BaEr2Te4 (Pnma): theory against experiment

Volume
- calculated, r2SCAN+rVV10: 34.54 Å³/atom
- experiment: 34.43 Å³/atom (diffraction)